Rb2FeO3 (Cmcm) was studied in r2SCAN+U, where its volume per atom equals 16.9 A^3/atom. Within r2SCAN meta-GGA, HfW₄C₅ (hafnium tungsten carbide) (P6₃/mmc) is found to have a volume per atom of 10.9 A^3/atom. Ba4Mo9S22 (P-1) was studied in r2SCAN meta-GGA, where its volume per atom equals 22.2 A^3/atom. the Mg-Au compound Mg₃Au (Pnma) was studied in r2SCAN meta-GGA, where its volume per atom equals 20.7 A^3/atom. Measurements on Mg3Au (P-3c1) find a volume of 19.73 Å³/atom (diffraction).